DFT results

With DFT (LDA), we obtain for a Na-on-Li substitution in lithium triniobate (#8) (1/4 substitution) a calculated largest spacing between adjacent energy levels near the Fermi level of 2.226 eV and a calculated occupied-unoccupied gap of 2.226 eV. Experimentally, undoped LiNb3O8 (P21/c) has a band gap of 3.89 eV (powder, optical absorption edge).